Calculated properties

When ZnSnCTe in R3m is calculated with PBEsol, the lattice parameter a is 3.772 Å, the c-axis lattice parameter is 20.85 Å, the volumetric mass density is 6.276 g/cm3, the average nearest-neighbour interatomic distance is 2.308 Å and the closest atom–atom distance is 2.104 Å.

We ran MACE-MPA-0 (machine-learned potential) on SiC2O6 in C222 and found that its maximum phonon frequency at Γ (simulation cell) is 1235 cm^-1.

When the (110) facet of δ′-Ti2N in I41/amd (7.3 Å thick film) is calculated with LDA (remark: doubtful: it includes the strain energy of another functional's geometry), the surface energy γ is 3.17 J/m².

When O substituting for N in BaCa2NSb in P4/mmm (25% O) is calculated with PBE (remark: doubtful), the total spin moment m_s of the cell is 0.393 Bohr magnetons and the largest single-site spin moment (m_max) is 0.011 Bohr magnetons.

When a Bi_{Te} center in cinnabar-type HgTe (1 in every 12 substituted) is calculated with PBEsol, the calculated largest spacing between adjacent energy levels near the Fermi level is 0.219 eV and the calculated occupied-unoccupied gap is 0.000 eV. When undoped HgTe (F-43m) is measured, the band gap is 0 eV (a semimetal, at an unstated temperature).

We ran LDA on the (001) facet of α-cristobalite SiO2 in P41212 (8.6 Å thick film) and found that its E_vac − E_CBM is 4.57 eV. In experiments on SiO2 (amorphous), the electron affinity is 0.9 eV (298 K).

We ran PBEsol on the (11-20) facet of MgCd2ZnS4 in P3m1 (6.0 Å thick film) and found that its ionization potential (IP) is 6.09 eV.

When Cs3K9Zn2Se8 in Cm is calculated with PET-OMat-S (machine-learned potential), the bulk modulus B is 17 GPa.

When a Se_{i}⁰ center in Zn2SeTe in P3m1 (36-atom supercell at +3% equibiaxial strain parallel to (0001), pure elements as reservoirs) is calculated with PBEsol, the defect formation energy is 1.26 eV.

We ran PET-MAD-S 1.6+D3(BJ) (machine-learned potential) on ZrTiPt2Si2 in Pmn21 and found that its bulk modulus B is 180 GPa.

We ran PBE on Ti2PBr in P-6m2 and found that its elastic tensor component C13 is 44.98 GPa, its elastic tensor component C33 is 167.4 GPa, its elastic tensor component C44 is 74.30 GPa, its polycrystalline Poisson's ratio ν (Hill average) is 0.216, its longitudinal sound velocity v_l (polycrystalline) is 5.636 km/s and its aggregate shear-wave velocity V_S is 3.393 km/s.

We ran HSE06@PBE on a nanosheet of InGaSSe in P3m1 (4L) (remark: doubtful) and found that its ionization potential (IP) is 5.35 eV.

We ran r2SCAN on the (100) facet of AgCuNiSn in Pmn21 (8.9 Å thick film) and found that its E_vac − E_F is 4.54 eV.

We ran MACE-MPA-0+D3(BJ) (machine-learned potential) on GePbN2O in Cm and found that its bulk modulus B is 43 GPa.

When CsTlSnCl6 in F-43m is calculated with WC, the electron band mass is 0.49 mₑ.

We ran PBE on Rh3CuPd2 in P-62m and found that its DOS within ~0.4 eV of E_F is 1.641 states/eV per atom, its spin polarization P close to the Fermi level is -10.44 %, its largest single-site spin moment (m_max) is 0.475 Bohr magnetons and its E_mix (ref. RhCu and RhPd, both P-6m2) is -6.881 meV atom⁻¹.

When Cs2NaLiSiO4 in P1 is calculated with PBE, the E_mix (ref. Cs2Li2SiO4 and Cs2Na2SiO4, both P-1) is 17.21 meV atom⁻¹.

When a v_{P}⁰ center in NbPS in Immm (simulation box of 30 atoms) is calculated with r2SCAN (remark: doubtful), the DOS within ~0.4 eV of E_F is 0.463 states/eV per atom.

When Cu3Bi2 in P-3m1 is calculated with PBEsol+D3, the calculated band gap is 0.00 eV.

When the (010) facet of Ca4PAsI2 in C2/m (8.7 Å thick film) is calculated with HSE06@PBE, the E_vac − E_CBM is 2.21 eV.

We ran PBEsol on a neutral C vacancy in TaNb2CN2 in Immm (30-atom cell) and found that its DOS within ~0.4 eV of E_F is 0.409 states/eV per atom.

When PtNiSi2 in P4mm is calculated with PBE, the DOS within ~0.2 eV of E_F is 0.245 states/eV per atom and the mean carrier speed at the Fermi energy is 5.838 10⁵ m/s.

When B substituting for Zn (site 3 of 3) in Hg3Zn3S5Se in P3m1 (1 in 9) is calculated with PBEsol, the energy of substitution is 2.93 eV.

When a nanosheet of Sb2Se3 in Pnma (2L) is calculated with r2SCAN, the ionization potential (IP) is 5.12 eV. In experiments on Sb2Se3 (orthorhombic, Pbnm setting, Pnma), the ionisation energy is 5.13 eV ((100) face, XPS valence band edge and secondary electron cut-off).

We ran PET-MAD-S 1.6 (machine-learned potential) on a Te_{Bi}⁰ center in GeBiSbTe4 in R3m (pure-element reservoirs, 28-atom supercell) (remark: doubtful: it includes the strain energy of another functional's geometry) and found that its defect formation energy is 1.26 eV.

We ran r2SCAN on a v_{Si}⁰ center (site 2 of 2) in Pd2Si in P31m (simulation box of 27 atoms) and found that its DOS within ~0.4 eV of E_F is 0.325 states/eV per atom.

When the (010) surface of In2Al2N3P in Cm (5.3 Å film) is calculated with HSE06, the calculated direct gap E_g,dir is 1.897 eV.

We ran GFN1-xTB (tight binding) on a v_{Ge}⁰ center (site 3 of 3) in Si2CGe in P3m1 (simulation box of 36 atoms) and found that its DOS within ~0.4 eV of E_F is 0.169 states/eV per atom.

We ran PBE on the (111) facet of L12 ScIr3 (11.2 Å thick film) and found that its E_vac − E_F is 4.50 eV.

When an In_{Bi} center in Au4PbBi in I-4m2 (-0.8% biaxial strain in the (001) plane, 1/4 doping) is calculated with PBE, the energy of substitution is -0.02 eV.

We ran PBEsol on the (110) facet of CoMn in Pm-3m (4.0 Å thick film) and found that its surface energy γ is 2.78 J/m².

We ran PBEsol on Ge2BiSbTe4Se in Cm and found that its mean atomic volume is 29.7 Å³/atom.